Computed values

ZnHfF$_6$ (P$\bar{3}$1c, no. 163) | r2SCAN | volume per atom 13.4 Å3/atom
Cu$_4$LiAl (C2/m, no. 12), uniaxially strained by +1% along [001] | PET-OMat-S (machine-learned potential) | volume per atom 12.4 Å3/atom
BaZn$_2$Bi$_2$ (I4/mmm, no. 139), uniaxially strained by +1.5% along [110] | PBEsol | volume per atom 27.4 Å3/atom
MgMnGe (P4/nmm, no. 129) | PBEsol | volume per atom 15.7 Å3/atom [measured: volume = 17.14 Å³/atom (diffraction)]
TiAgPtAl (I$\bar{4}$m2, no. 119) | PBEsol | volume per atom 15.4 Å3/atom
LiSeAsS (Cm, no. 8) | PBEsol | volume per atom 19.6 Å3/atom
BaGd$_2$Se$_3$ (C2/m, no. 12), under biaxial strain of -0.8% in the (100) plane | HSE06 | volume per atom 27.6 Å3/atom
Sc$_4$Mn$_2$Fe$_2$Si$_3$Ge (Pm, no. 6), under biaxial strain of -1.5% in the (010) plane | r2SCAN | volume per atom 16.1 Å3/atom
MgPbZn$_2$Se$_2$S$_2$ (Cm, no. 8) | HISS+SOC | volume per atom 23.0 Å3/atom
Y$_2$BiSe (Fd$\bar{3}$m, no. 227) | PET-OMat-S (machine-learned potential) | volume per atom 27.8 Å3/atom
BaZrN$_2$ (R$\bar{3}$m, no. 166), under biaxial strain of +1.6% in the (10$\bar{1}$0) plane | PBEsol | volume per atom 15.9 Å3/atom
HfPd3Te2Se6 (P1) | r2SCAN | volume per atom 23.6 Å3/atom
Ta$_3$TiO$_8$ (I$\bar{4}$2m, no. 121) | PBEsol | volume per atom 10.3 Å3/atom
In$_2$Ga$_2$PSb$_3$ (P3m1, no. 156), at 4 gigapascals | PBEsol | volume per atom 27.3 Å3/atom
SrAuGe3 (I4mm) | LDA | volume per atom 20.6 Å3/atom
La$_2$Pd$_4$Al$_3$Si (P$\bar{4}$m2, no. 115), under biaxial strain of +2.4% in the (100) plane | r2SCAN | volume per atom 19.8 Å3/atom
Ca2WInO6 (Fm-3m) | MACE-MPA-0 (machine-learned potential) | volume per atom 13.7 Å3/atom
LaNi4Al2 (I4/mmm) | r2SCAN | volume per atom 14.4 Å3/atom
MgCoNi$_3$O$_8$ (R$\bar{3}$m, no. 166), under biaxial strain of -1.5% in the (11$\bar{2}$0) plane | PBEsol | volume per atom 9.8 Å3/atom
Hg$_2$Zn$_4$S$_2$Te$_3$Se (Cm, no. 8) | r2SCAN | volume per atom 26.6 Å3/atom
barium bismuthate (Pm$\bar{3}$m, no. 221), at 4 gigapascals | PET-MAD-S 1.6 (machine-learned potential) | volume per atom 16.0 Å3/atom [measured: BaBiO3 (C2/m) at ambient pressure: volume = 16.35 Å³/atom (diffraction)]
Sr3RuO6 (C2/m), -0.5% uniaxial strain along [100] | r2SCAN | volume per atom 14.7 Å3/atom
SrWF$_6$ (Fm$\bar{3}$m, no. 225), input cell with Fm-3m symmetry | BEEF-vdW | volume per atom 21.9 Å3/atom
Sr$_3$PbCu$_2$O$_6$ (P1, no. 1), chemically ordered, C2 | r2SCAN | volume per atom 14.6 Å3/atom
Cr$_3$AgSe$_8$ (C2/m, no. 12), spin-polarized, FM | PBEsol | volume per atom 22.3 Å3/atom
Na$_2$PbSiSe$_4$ (I$\bar{4}$2m, no. 121) | PET-OMat-S (machine-learned potential) | volume per atom 28.0 Å3/atom
NbAu$_2$ (Fd$\bar{3}$m, no. 227) | PBEsol | volume per atom 17.6 Å3/atom [measured: NbAu2 (P6/mmm): volume = 16.89 Å³/atom (diffraction)]
MgCuZn$_2$Se$_4$ (I$\bar{4}$2m, no. 121), uniaxially strained by +1% along [100] | PET-OMat-S (machine-learned potential) | volume per atom 23.7 Å3/atom
Eu$_3$SnSeTe$_3$ (R3m, no. 160) | PBEsol | volume per atom 31.2 Å3/atom
CF2OS (P21/c), -1.5% biaxial strain in the (010) plane | r2SCAN+rVV10 | volume per atom 14.4 Å3/atom
Mg$_3$Pb$_4$S$_7$ (R$\bar{3}$m, no. 166), at 3 gigapascals | PET-MAD-S 1.6 (machine-learned potential) | volume per atom 21.7 Å3/atom
Rh$_8$CuNi (P4/mmm, no. 123), at 4 gigapascals | r2SCAN | volume per atom 13.1 Å3/atom